Computed values

trigonal PtSeTe in P3m1, trigonal, 2D slab, number of layers: 2 / PBE+D3(BJ) (remark: doubtful) / work function 5.00 eV
Hf2TiN3 in C2/m, (100) surface, 13.2 Å film / r2SCAN meta-GGA / work function 2.33 eV
(001)-oriented monoclinic Co3Se4 surface in C2/m, monoclinic, d_slab = 15.8 Å / DFT-LDA (remark: doubtful) / work function 5.07 eV
(100)-oriented orthorhombic ZrVP surface in Pnma, orthorhombic, d_slab = 13.1 Å / r2SCAN meta-GGA / work function 4.59 eV
Cr2TiS4 in C2/m, (001) surface, 5.3 Å film / DFT (PBEsol) / work function 4.87 eV
(11-20)-oriented rhombohedral Ti3NbN4 surface in R-3m, rhombohedral, d_slab = 7.4 Å / DFT-LDA / work function 3.58 eV
(110)-oriented fluorite-type NiSi2 surface, d_slab = 7.6 Å / DFT (PBE) / work function 4.50 eV [measured: NiSi2 (Fm-3m): work function 5.03 eV]
TiAs in P63/mmc, (11-20) surface, 7.3 Å film / PW91 / work function 4.28 eV
(010)-oriented orthorhombic RhCo surface in Amm2, orthorhombic, d_slab = 5.5 Å / DFT (PBEsol) / work function 4.97 eV
monoclinic MoReSe4 in Cm, monoclinic, 2D slab, 1L nanosheet / DFT-LDA / work function 4.62 eV
(010)-oriented monoclinic Fe3CoNi2 surface in C2/m, monoclinic, d_slab = 7.2 Å / DFT (PBE) / work function 4.60 eV
(110)-oriented fcc Pd surface, d_slab = 11.0 Å / DFT (PBEsol) / work function 4.86 eV [measured: work function 5.2 eV ((110) face)]